Task: estimate the HSE06 result for Zr₃GaC₂ (space group No. 194).
Answer: computed band gap 0.00 eV

Q: What does r2SCAN+rVV10 give for ordered Cd₀.₆Zn₀.₄Te₀.₂Se₀.₈ (space group No. 44)?
A: The computed band gap is 0.82 eV.

Task: estimate the GW (G0W0 from r2SCAN) result for PdGeS (space group No. 29) (start: r²SCAN).
Answer: computed band gap 0.62 eV

Task: estimate the HSE06 result for MgAl₂GeN₄ (space group No. 121).
Answer: computed band gap 4.70 eV

Task: estimate the r²SCAN result for CsPrZnTe3 (space group Cmcm) (remark: 4f levels left out).
Answer: computed band gap 1.73 eV
Experiment gives it a band gap of 2.12 eV (orthorhombic, approximate).

Q: What does r2SCAN+U give for Rb₂VO₃ (space group No. 64)?
A: The computed band gap is 1.25 eV.

Task: estimate the r²SCAN result for TaCo6Al5 (space group Cmmm).
Answer: computed band gap 0.00 eV

Task: estimate the HSE06 result for Na₂TiTeO₆ (space group No. 146).
Answer: computed band gap 4.48 eV

Q: What does HSE06 give for Sb₃AsTe₆ (space group No. 8)?
A: The computed band gap is 0.53 eV.

Q: What does HSE06 give for LiCuAl₂Te₄ (space group No. 121)?
A: The computed band gap is 1.92 eV.

Q: What does HSE06 give for Cu16CoMo7O32 (space group P1)?
A: The computed band gap is 0.79 eV.

Q: What does PBEsol give for V3AsN (space group Cmcm)?
A: The computed band gap is 0.00 eV.
In the lab, it shows a band gap of 0 eV (filled Re3B type, a metal, no gap).

Q: What does HSE06 give for Y3GaO6 (space group Cmc21)?
A: The computed band gap is 5.45 eV.
Measurements on Y3GaO6 (Cmc21) find a band gap of 5.49 eV (powder, UV-visible absorption).

Task: estimate the GW (G0W0 from r2SCAN) result for KAlTe2 (space group I4/mcm) (start: r²SCAN).
Answer: computed band gap 3.08 eV

Q: What does HSE06 give for CdInAsS (space group No. 160)?
A: The computed band gap is 0.92 eV.

Task: estimate the r²SCAN result for KMn₂N₂ (space group No. 139).
Answer: computed band gap 0.00 eV

Task: estimate the r2SCAN+rVV10 result for Mn₃Pd₅Sn₂ (space group No. 166).
Answer: computed band gap 0.00 eV

Task: estimate the HSE06 result for B₂O₃ (space group No. 167).
Answer: computed band gap 8.35 eV
As measured, B2O3 (phase not stated) has a band gap of 9.0 eV.

Task: estimate the QSGW result for Rb₂In₂B₂P₄O₁₆(OH)₂ (space group No. 2).
Answer: computed band gap 9.37 eV

Q: What does HSE06 give for Rb₄SiTe₄ (space group No. 137)?
A: The computed band gap is 2.49 eV.

Q: What does HSE06 give for KVMoO₆ (space group No. 62)?
A: The computed band gap is 4.55 eV.

Task: estimate the HSE06 result for InCrO₃ (space group No. 161).
Answer: computed band gap 3.53 eV

Q: What does HSE06 give for trigonal YOF?
A: The computed band gap is 6.64 eV.
Experiment gives it a band gap of 7.2 eV (powder).

Task: estimate the HSE06 result for Ag₈Cd₁₅Al₈IrO₃₂ (space group No. 82).
Answer: computed band gap 0.00 eV